Formula, Space group, Case, Theory, Remark, Result, observed
NiSiGe, "P4/nmm, #129", "SL with (m, n) = (1, 1)", hybrid DFT (HSE06), -, enthalpy of formation -0.2 eV atom⁻¹, -
ScLuCs₂Te₄, "R3̄m, #166", "SL with (m, n) = (2, 2)", hybrid DFT (HSE06), -, volume per atom 37 Å³ per atom, -
AcHClI, R3m, -, HSE06+D3(BJ), -, computed bandgap energy 4.9 eV, -
GaFe₂, "P3̄m1, #164", -, DFT (PBEsol), -, "mean density of states in a window of roughly ±0.4 eV centred on EF 0.566 states/eV per atom; DOS spin polarization near EF -23.00 %; largest atomic spin magnetic moment 2.207 μB; E_MCA (positive: easy axis, negative: easy plane) -0.051 meV atom⁻¹; magnetocrystalline anisotropy energy per unit volume (positive values favor an easy axis) -0.684 MJ/m³; orbital magnetic moment of the most magnetic element 0.047 μB", -
PtNb₄, "R3̄m, #166", -, DFT (PBEsol), -, mean density of states in a window of roughly ±0.4 eV centred on EF 1.016 states/eV per atom, -
Zn2GaAl, C2/m, -, DFT (PBEsol), -, enthalpy of formation 0.0 eV atom⁻¹, -
CrSCl, -, "sheet, two layers, turned 180°, Cl over Cr", DFT (LDA), doubtful, VBM depth below vacuum 6.3 eV, -
SrAuAs, P63/mmc, -, mBJ, -, reflectivity R(λ = 589 nm) 39.39 %; index of refraction at 589 nm 4.172; extinction coefficient κ (λ = 589 nm) 0.887; index of refraction at 193 nm 1.577; extinction coefficient κ (λ = 193 nm) 1.547, -
Sr2SbBr, R-3m, -, r2SCAN50, -, computed bandgap energy 3.5 eV, -
Pd2In3Ga, Pn-3m, -, DFT (LDA), doubtful: it includes the strain energy of another functional's geometry, enthalpy of formation -0.4 eV atom⁻¹, -
Al₂InPSb₂, "Imm2, #44", -, DFT (PBEsol), doubtful, electron effective mass 0.09 m_0, -
IrAlTa₃Zr₃, "R32, #155", "SL with (m, n) = (2, 2)", DFT (PBEsol), -, enthalpy of formation -0.3 eV atom⁻¹, -
BaSrPb4, P21/m, 2 + 2 superlattice, PET-OMAD-S (machine-learned potential), doubtful: it relaxed to a cell whose proportions differ from the given one's by over 8%, volume per atom 35 Å³ per atom, -
WVLa₂N₄, "P4/mmm, #123", "SL with (m, n) = (1, 1)", DFT (PBEsol), -, volume per atom 14 Å³ per atom, -
CaCdO2, P4/mmm, 1 + 1 superlattice, MS0, -, computed bandgap energy 0.7 eV, "Cd0.5Ca0.5O (alloy, Fm-3m): optical gap = 2.83 eV"
PtMg₂Ba, "Cmcm, #63", -, mBEEF, -, computed bandgap energy 0.0 eV, -
Y2PdAl, Amm2, -, DFT (PBEsol), -, volume per atom 23 Å³ per atom, -
Sn₄Ga₂ZrHf, "Cmme, #67", "SL with (m, n) = (2, 2)", DFT (r2SCAN), -, enthalpy of formation -0.1 eV atom⁻¹, -
UPS, P4/nmm, -, DFT (PBEsol), -, enthalpy of formation -1.2 eV atom⁻¹, -
Mg2ZnCdSSe3, Cm, 2 + 2 superlattice, hybrid DFT (HSE06), -, enthalpy of formation -1.1 eV atom⁻¹, -
wurtzite MgO, -, -, optB86b-vdW, -, compression modulus 115 GPa, MgO (Fm-3m): bulk modulus = 163.1 GPa (experimental value quoted from Sinogeikin and Bass)
In₂Ag₃Cu₃, "R3̄m, #166", "SL with (m, n) = (1, 1)", WC, -, mean density of states in a window of roughly ±0.4 eV centred on EF 0.309 states/eV per atom, -
MoAsP, Pca21, 2 + 2 superlattice, DFT (PBEsol), -, enthalpy of formation -0.4 eV atom⁻¹, -
AgYGe, "P6₃/mmc, #194", -, DFT (r2SCAN), -, volume per atom 21 Å³ per atom, -
Rh3Ir, P63/mmc, -, DFT (r2SCAN), -, mean density of states in a window of roughly ±0.4 eV centred on EF 1.531 states/eV per atom, -
SnIrS, "P2₁/c, #14", -, DFT (PBEsol), doubtful, mh* (harmonic average over directions) 0.360 m_0, -
YGa2, C2/m, -, DFT (r2SCAN), -, calculated density 5.900 g/cm3; avg. NN distance rNN 2.683 Å; unit-cell edge length a 10.83 Å; lattice parameter b 4.232 Å; unit cell dimension c 6.015 Å; lattice parameter β (conventional cell) 111.2 °, -
YSiGe, "P6/mmm, #191", "SL with (m, n) = (4, 4)", DFT (r2SCAN), -, computed bandgap energy 0.0 eV, -
V₃Ti, "P4/nmm, #129", -, HISS, doubtful: it relaxed to a cell whose proportions differ from the given one's by over 8%, volume per atom 14 Å³ per atom, -
Hf₄C₂TeSe, "R3m, #160", "SL with (m, n) = (1, 1)", HSE03, -, mean density of states in a window of roughly ±0.4 eV centred on EF 0.139 states/eV per atom, -
PtPdTe₂, "P6̄m2, #187", "SL with (m, n) = (4, 4)", SevenNet-l3i5 (machine-learned potential), -, enthalpy of formation -0.3 eV atom⁻¹, -
Ni₂PtIr₃, "P3m1, #156", -, TASK, -, magnetization M 0.4 μ_B/atom, -